{"formula": "Na3Mg2P5O16", "sg": "P2/c", "measured": "volume = 12.68 Å³/atom (diffraction)", "xc": "r2SCAN", "volume [Å³/atom]": 13}
{"formula": "TlHgSbCl6", "sg": "P-31c", "xc": "r²SCAN+rVV10", "volume [Å³/atom]": 31}